{"compound": "Ca(BrO3)2·H2O", "space_group": "P21/c", "method": "r²SCAN0", "volume per atom [Å3/atom]": 13}
{"compound": "sodium copper selenide (NaCuSe2)", "space_group": "Pnnm", "method": "strained cells' stresses (r²SCAN+rVV10)", "longitudinal elastic stiffness given to AMSET [GPa]": 55}
{"compound": "CeV2O5", "space_group": "Cmcm", "system": "(010) surface", "method": "r2SCAN", "specific surface energy [J m-2]": 0.9}
{"compound": "half-Heusler ScRhTe", "system": "temperature: 600, carriers: electrons, doping: 19", "method": "r2SCAN", "AMSET-calculated n-type mobility at 600 K along the axis with the second-highest mobility [cm²/(V s)]": 48, "relative contribution of polar optical phonons to electron scattering in the pure crystal at 600 K [%]": 94, "electron POP scattering rate at 600 K (undoped crystal) [per ps]": 56.0, "μe (n = 10¹⁹ cm⁻³, 600 K, AMSET) [cm²/(V s)]": 39, "electron conductivity σn at 600 K (10¹⁹ electrons/cm³, AMSET) [S/cm]": 63, "(S²σ)_max along the best-performing axis (n-type, T = 600 K, AMSET) [μW/(cm K²)]": 69.2}
{"compound": "Ba2ZnAs2", "space_group": "Ibam", "method": "derived from AMSET without the carriers' screening of phonons (r²SCAN's bands fitted to HSE06's, with spin-orbit coupling), and from the phonons' Boltzmann equation (r²SCAN+rVV10)", "dimensionless figure of merit at 600 K, optimised over electron concentration, with the phonon thermal conductivity scaled from 300 K": 0.32}
{"compound": "intermetallic YTa2Al4", "space_group": "I4/mmm", "method": "isotropic Eliashberg theory in r²SCAN", "superconducting critical temperature Tc (isotropic Migdal–Eliashberg, r2SCAN) [K]": 0.0}
{"compound": "scandium tin nitride (Sc3SnN2)", "space_group": "P63/mmc", "method": "Ziman's formula (on r²SCAN's electron-phonon coupling, with PBEsol's spin-orbit correction)", "phonon-limited temperature coefficient of resistivity α (300 K) [% per K]": 0.420}
{"compound": "ThTiO4", "space_group": "I41/amd", "method": "HSE06", "formation energy [eV/atom]": -3.6}
{"compound": "tetragonal zircon bismuth vanadate", "measured": "BiVO4 (C2/c): thermal conductivity = 1.74 W/(m K) (polycrystal, 96% dense, 295 K, laser flash diffusivity with DSC heat capacity)", "method": "Boltzmann equation in r²SCAN", "wave-like tunneling fraction of the lattice thermal conductivity at room temperature from the Boltzmann transport equation with r2SCAN [%]": 23.21, "r2SCAN anisotropy ratio (max/min) of the lattice thermal conductivity κL at room temperature": 1.56, "κ_lat along the lowest-conductivity axis (T = 300 K, r²SCAN) [W/m-K]": 1.60, "average frequency-normalised phonon broadening at room temperature at the r2SCAN level [%]": 6.5, "direction-averaged lattice contribution to the thermal conductivity at room temperature from Boltzmann transport theory at the r2SCAN level [W/m-K]": 1.90}
{"compound": "Mn8Ge", "space_group": "Fmmm", "method": "r2SCAN", "magnetic moment per atom [Bohr magnetons per atom]": 0.0}
{"compound": "titanium gallium silicide (Ti2GaSi3)", "space_group": "Amm2", "method": "Meep, on r²SCAN", "wire-grid polarizer extinction ratio at 365 nm [dB]": 41.8, "wire grid polarizer transmission (365 nm) [%]": 62}
{"compound": "gadolinium pyrogermanate", "space_group": "P1", "method": "r2SCAN", "remark": "the magnetic order is undecided", "max. atomic moment [Bohr magnetons]": 6.88, "μ0M [T]": 0.00, "ferromagnetic stabilization energy relative to the lowest competing magnetic order [meV per magnetic atom]": -1}